Within r2SCAN+rVV10 and r2SCAN, Sr₂SnSeS₃ [Ama2] is found to have a largest thickness-shear coupling k² of 17.4 %, a maximum effective transverse piezoelectric coefficient e31,f of 0.72 C/m2 and a largest piezoelectric energy harvesting (PEH) figure of merit of 5.5 GPa.
In experiments on ZrRe2 (P63/mmc), the electron–phonon coupling constant is 0.7 (hexagonal MgZn2-type C14 Laves phase, ceramic, by McMillan's formula, specific heat with McMillan formula) and the superconducting temperature is 6.8 K (Laves). ZrRe₂ [P6₃/mmc] was studied in PBEsol with spin–orbit coupling, where its Eliashberg coupling constant λ equals 0.88, its partial λ of the lowest three phonon branches relative to λ_tot equals 11 %, its SC transition temperature (Tc) equals 7.9 K, its superconducting critical temperature Tc (anisotropic calculation) equals 8.5 K, its Tc (McMillan) equals 8.1 K and its Allen-Dynes superconducting critical temperature equals 8.5 K.
Within r²SCAN, ordered Ga₁.₇₅Al₀.₂₅O₃ [P1̄] (T = 300 K) is found to have a lattice thermal conductivity of 13 W m⁻¹ K⁻¹, a kL (no isotope scattering) of 13 W m⁻¹ K⁻¹, a lattice contribution to the thermal conductivity with 100 nm grains of 6.9 W m⁻¹ K⁻¹, a phonon thermal diffusivity of 4.6 mm²/s, a heat capacity at constant volume (Cv) of 2.89 MJ/(m³ K) and a Cv-weighted anharmonic phonon linewidth as % of frequency of 1.3.
Within r²SCAN, Sr₃Ag₂Fe₂O₅Se₂ [I4/mmm] is found to have an Ag RMS displacement per axis at 0 K of 0.050 Å, a Sr RMS displacement per axis at 0 K of 0.043 Å, a Fe RMS displacement per axis at 0 K of 0.040 Å, an O RMS displacement per axis at 0 K of 0.062 Å and a Se RMS displacement per axis at 0 K of 0.043 Å.
Within r²SCAN, BaNd2ZnO5 [I4/mcm] (at 300 K) is found to have a lattice thermal conductivity of 3.1 W m⁻¹ K⁻¹, a kL (no isotope scattering) of 3.1 W m⁻¹ K⁻¹, a lattice contribution to the thermal conductivity with 100 nm grains of 2.5 W m⁻¹ K⁻¹, a phonon thermal diffusivity of 1.3 mm²/s, a heat capacity at constant volume (Cv) of 2.41 MJ/(m³ K) and a Cv-weighted anharmonic phonon linewidth as % of frequency of 3.2.
Zr₅Ga₂C₃ [R3̄m] was studied in r²SCAN (remark: without LO-TO splitting), where its ω_max(Γ) equals 594 cm-1.
Within HSE06 with spin–orbit coupling, Ag₂BiO₃ [Pnn2] is found to have an undoped electrical conductivity over relaxation time at 900 K of 0.00072 ×10¹⁸ per Ω m s.
Within r²SCAN, GaAlTeO6 [P42nm] is found to have a total (electronic + ionic) dielectric constant of 10.8.
Ga₅As₃S₃ [Pmm2] was studied in r²SCAN (remark: signs depend on the cell's orientation), where its piezoelectric constant d15 equals -7.1 pC/N, its piezoelectric constant d24 equals -5.3 pC/N, its piezoelectric constant d31 equals -1.7 pC/N, its piezoelectric constant d32 equals 0.6 pC/N and its piezoelectric constant d33 equals 0.5 pC/N.
Within r2SCAN with spin–orbit coupling, PdSiSe3 [C2/m] (remark: The undoped crystal's own electrons and holes change the coefficient by 10 μV/K or more up to 10¹⁸ per cm³ at 900 K, and the second set's often at heavier doping and lower temperature too. Those values hang on the gap, and on giving electrons and holes the same relaxation time. r2SCAN usually makes a gap too narrow. HSE06 gives these bands a gap of 1.82 eV) is found to have a 600 K thermoelectric power (TEP) without doping of -649 uV/K and a 900 K thermoelectric power (TEP) without doping of -464 uV/K.
ScGaO₃ [C2/c] (T = 600 K) was studied in r²SCAN, where its κL along a in a single 100 nm grain equals 4.0 W m⁻¹ K⁻¹, its single-grain lattice thermal conductivity κl (b axis, 100 nm grain) equals 4.5 W m⁻¹ K⁻¹ and its c-axis lattice thermal conductivity of a single 100 nm grain equals 6.1 W m⁻¹ K⁻¹.
Within r²SCAN, Er₂OS₂ [P2₁/c] is found to have a total (electronic + ionic) dielectric constant of 16.4.
Within r2SCAN+U and HSE06, La₄FeGa₃O₁₂ [P1̄] is found to have a largest ωLO among the polar modes of 684 cm-1.
Within HSE06 with spin–orbit coupling, conduction electrons in Sr₇W₄O₁₉ [C2/m] is found to have a thermopower at room temperature for a doping level of 1e+18 cm⁻³ of -652 uV/K, a thermopower at room temperature for a doping level of 1e+19 cm⁻³ of -454 uV/K, a thermopower at room temperature for a doping level of 1e+20 cm⁻³ of -255 uV/K and a thermopower at room temperature for a doping level of 1e+21 cm⁻³ of -69 uV/K.
Conduction electrons in rosenhahnite (Ca₃Si₃O₈(OH)₂) was studied in HSE06 with spin–orbit coupling, where its thermopower at 900 K for a doping level of 1e+18 cm⁻³ equals -541 uV/K, its thermopower at 900 K for a doping level of 1e+19 cm⁻³ equals -344 uV/K and its thermopower at 900 K for a doping level of 1e+20 cm⁻³ equals -161 uV/K.
NH₄Fe(HCO₂)Cl₂ [C2/c] was studied in r2SCAN+U+rVV10, where its percent change in lattice parameter a per 1% change in volume equals 0.91, its percent change in lattice parameter b per 1% change in volume equals -0.09 and its percent change in lattice parameter c per 1% change in volume equals 0.06.